AuMn [Pm-3m] by PET-OMat-S (machine-learned potential) (remark: not the ground state) => mean atomic volume 16.6 Å³ per atom
Ni3IrGeSi3 [Pm] by PET-OMat-S (machine-learned potential) => mean atomic volume 13.2 Å³ per atom
Ruddlesden-Popper Sr2TiO4 [I4/mmm] by rigid-ion Morse (force field) => mean atomic volume 13.8 Å³ per atom [measured: volume = 13.58 Å³/atom (diffraction)]
Hf2ZrSiO8 [Amm2] by MACE-MPA-0 (machine-learned potential) => mean atomic volume 11.2 Å³ per atom
Mg2SiO4 [P-3m1], at 7.5 GPa by GGA-PBE => mean atomic volume 10.2 Å³ per atom [measured: Mg2SiO4 (Pnma) at ambient pressure: volume = 10.37 Å³/atom (diffraction)]
ZnMgSiO4 [C2/m] by CHGNet 0.3.0 (machine-learned potential) => mean atomic volume 10.9 Å³ per atom
Ca2ZnGe3H2 [Pm], +1.6% biaxial strain in the (100) plane by PET-OMat-S (machine-learned potential) => mean atomic volume 18.1 Å³ per atom
wurtzite indium antimonide by TPSS => mean atomic volume 35.9 Å³ per atom [measured: InSb (F-43m): volume = 33.85 Å³/atom (diffraction)]
ordered Mg0.6Zn0.4O [R-3m] by SevenNet-l3i5 (machine-learned potential) => mean atomic volume 9.9 Å³ per atom
Nd2Zn3Tl3 [Pmmm], +1.6% biaxial strain in the (010) plane by GGA-PBE => mean atomic volume 25.3 Å³ per atom
B2 W0.5Mo0.5 [Pm-3m] by GGA-PBEsol => mean atomic volume 15.5 Å³ per atom
In2GeSiO7 [Cm], +2.4% biaxial strain in the (001) plane by GGA-PBEsol => mean atomic volume 12.8 Å³ per atom
ordered Cd0.5Hg0.5Se [P-4m2] by r2SCAN+rVV10 => mean atomic volume 28.9 Å³ per atom
Zn2Pb4SeTe5 [Pm], -1% uniaxial strain along [100] by GGA-PBE => mean atomic volume 34.4 Å³ per atom
ordered Ga0.875Al0.125As [P-4m2] by GFN1-xTB (tight binding) => mean atomic volume 23.8 Å³ per atom
high quartz (silica), -1% uniaxial strain along [11-20] by r²SCAN => mean atomic volume 13.6 Å³ per atom [measured: unstrained SiO2 (P6222): volume = 13.23 Å³/atom (diffraction)]
Ag2GaVTe4 [I-4] by LDA => mean atomic volume 28.4 Å³ per atom
W3Ti3Nb2N8 [P3m1], +2% biaxial strain in the (0001) plane by PET-OMAD-S (machine-learned potential) => mean atomic volume 10.3 Å³ per atom
ordered Zn0.75Hg0.25Te [R3m] by SevenNet-0 (machine-learned potential) => mean atomic volume 31.2 Å³ per atom
ErPt5 [P6/mmm], -1.6% uniaxial strain along [11-20] by GGA-PBEsol => mean atomic volume 17.6 Å³ per atom
LiOsO3 (lithium osmate) [R-3c], +0.75% biaxial strain in the (0001) plane by GGA-PBEsol => mean atomic volume 9.8 Å³ per atom
TiHfPb2O6 [P4/mmm], started as Pmmm by GGA-PBEsol => mean atomic volume 12.9 Å³ per atom
NbLi3S2Te2 [Cmm2] by PET-OMat-S (machine-learned potential) => mean atomic volume 26.7 Å³ per atom
ordered Cd0.5Zn0.5Se [P-4m2] by SevenNet-l3i5+D3(BJ) (machine-learned potential) => mean atomic volume 25.6 Å³ per atom